First-principles data

| formula | symmetry | case | theory | E_form [eV/atom] | experimental value |
|---|---|---|---|---|---|
| monoclinic Sm2Mn3Sb4S12 | C2/m, monoclinic | - | BEEF-vdW | -0.85 | - |
| cubic Ni2SiO4 | Fd-3m, cubic | - | rev-vdW-DF2 | -1.63 | formation enthalpy -1390 kJ/mol (powder, 298.15 K) |
| hexagonal Laves phase GdRu2 | - | geometry optimized with r2SCAN | RPA | -0.21 | formation enthalpy -65.1 kJ/mol (powder, direct synthesis calorimetry) |
| tetragonal Sc2Co | I4/mcm, tetragonal | - | revPBE | -0.24 | formation enthalpy -80.09 kJ/mol (powder, direct synthesis calorimetry) |